Simulation summary

[PBEsol] Al4Te3 (R-3m): average DOS within approximately ±0.2 eV of the Fermi level = 0.370 states/eV per atom
[PBE+U] Ba4MnCoO6 (Cc): maximum atom-resolved spin moment = 4.430 μ_B
[PBE+D3(BJ)] NbW3S8 (P-6m2), ε_biax = -1% in the (0001) plane: strain along the (0001) plane normal = 0.283 %
[PBEsol] shandite Co3InSnS2, +1.5% [11-20]/[0001] shear strain: strain-induced change in total energy = 0.666 meV/atom, shear stress τ = 0.923 GPa
[rev-vdW-DF2] W2Mo2Se3Te5 (P3m1), +1.6% biaxial strain in the (0001) plane: strain-induced change in total energy = 6.144 meV/atom, average in-plane stress (tensile positive) = 2.629 GPa
[PBEsol] MoS2, sheet: average in-plane Young's modulus of the sheet = 134.4 N/m
[LDA] NiAg (R-3m) (remark: without LO-TO splitting): ω_max(Γ) = 264 cm-1
[PBEsol] Fe (Fm-3m) (remark: doubtful): average DOS within approximately ±0.2 eV of the Fermi level = 1.601 states/eV per atom, average Fermi velocity = 3.788 10⁵ m/s, modulus of rigidity (Hill average) = 196.8 GPa, E_Hill = 488.8 GPa, elastic stiffness c11 = 471.4 GPa, elastic stiffness c12 = 237.8 GPa; vs experimental value: Fe (bcc): Young's modulus 205 GPa (polycrystal, random grain orientation); Fe (α, Im-3m): shear modulus 82 GPa (293 K)
[rigid-ion Morse (force field)] Ba3Ti2SnO9 (Cmmm), +1.2% uniaxial strain parallel to [100]: average volume per atom = 13 Å³/atom
[PBEsol] HfVN2 (P4/mmm) (remark: not the ground state): average DOS within approximately ±0.2 eV of the Fermi level = 0.738 states/eV per atom, average Fermi velocity = 3.727 10⁵ m/s, spin polarization ratio near the Fermi energy = 46.10 %, maximum atom-resolved spin moment = 1.027 μ_B
[PBE] vaterite CaCO3 (Ama2 model), under an applied pressure of 5 GPa: lowest optical phonon frequency at Γ (imaginary shown as negative) = 95.31 cm-1, mean electronic dielectric constant ε∞ = 2.842, polarization-averaged long-wavelength refractive index = 1.686; vs experimental value: CaCO3 (R-3c) at ambient pressure: electronic permittivity 2.17 (along c, infrared reflectance); CaCO3 (calcite) at ambient pressure: refractive index 1.658 (at 589 nm, one index of a birefringent crystal)
[LDA] HfSe2, freestanding sheet: lowest optical phonon frequency at Γ (imaginary shown as negative) = 94.97 cm-1
[MACE-MPA-0 (machine-learned potential)] Ge2HfN4 (P21/m): average volume per atom = 14 Å³/atom
[PBE] Sc5GaN6 (P-3m1) (remark: doubtful: the gap is so narrow that the bands may be inverted): direction-averaged hole mass mh (harmonic mean) = 0.614 m_e
[PBE] CuPt-ordered Ga2PAs (R3m): average volume per atom = 22 Å³/atom
[LDA] YSc2In2N5 (R3m), ε_biax = +1.6% in the (0001) plane: effective mass of electrons = 0.36 m_e
[PBEsol] W2TeO9 (P4/mmm), ε_biax = -2% in the (001) plane: strain-induced change in total energy = 23.87 meV/atom, average in-plane stress (tensile positive) = -14.40 GPa
[r²SCAN] MgCdSSe (P3m1), ε_biax = -1.6% in the (10-10) plane: static dielectric constant = 8
[r²SCAN+D3(BJ)] Nb2W2S5TeSe2 (Pm), +2.25% [010]/[100] shear strain: average nearest-neighbor distance ⟨dNN⟩ = 2.470 Å, shortest S–X distance (X in the first shell) = 2.407 Å, distance from S to its farthest first-shell neighbor = 2.448 Å
[LAK] MgZn4Se5 (R3m) (remark: doubtful: it includes the strain energy of another functional's geometry): ΔHf = -1.0 eV per atom
[MACE-MPA-0 (machine-learned potential)] ZnHgS2 (P3m1): bulk modulus K = 57 GPa
[vdW-DF-cx] La3YO6 (R-3): theoretical band-gap energy = 3.9 eV
[PET-OMat-S (machine-learned potential)] MnFe2Pt2Co7 (Pmm2): average volume per atom = 12 Å³/atom
[RPBE] Zn2SnO4 (Pbam): ΔHf = -1.4 eV per atom
[PBEsol] Cs3LaBr6 (Fm-3m): average volume per atom = 48 Å³/atom
[HSE06@PBE] W2SSe3 (P3m1): theoretical smallest direct gap = 1.761 eV
[r²SCAN] NaAuO (Pnma), under an applied pressure of 8 GPa: a-axis length = 6.837 Å, b lattice parameter = 2.925 Å, c = 7.925 Å, calculated density = 9.889 g/cm^3, average nearest-neighbor distance ⟨dNN⟩ = 2.164 Å, average nearest-neighbor distance at the 3-coordinate Au site = 2.303 Å
[MACE-MPA-0 (machine-learned potential)] WNb6 (Fmmm), +2.4% uniaxial strain parallel to [100]: average volume per atom = 18 Å³/atom
[PBE+U] SrCa2V2O8 (R-3m): a-axis length = 5.643 Å, c = 19.32 Å
[r²SCAN] WC-type NbN: average DOS within approximately ±0.2 eV of the Fermi level = 0.084 states/eV per atom, modulus of rigidity (Hill average) = 225.7 GPa, E_Hill = 552.0 GPa, elastic stiffness c11 = 598.8 GPa, elastic stiffness c12 = 218.0 GPa, elastic stiffness c13 = 137.9 GPa; vs experimental value: NbN (hexagonal epsilon-NbN, P63/mmc): shear modulus 200.5 GPa (ceramic, 300 K, ultrasonic interferometry); NbN (hexagonal): Young's modulus 480 GPa
[PBEsol] InBr, sheet: electron affinity (EA) = 2.7 eV
[PBEsol] PtAu (P4/mmm), +1% biaxial strain in the (110) plane: average DOS within approximately ±0.2 eV of the Fermi level = 0.805 states/eV per atom, average Fermi velocity = 4.976 10⁵ m/s, strain-induced change in total energy = 1.249 meV/atom, average in-plane stress (tensile positive) = 1.147 GPa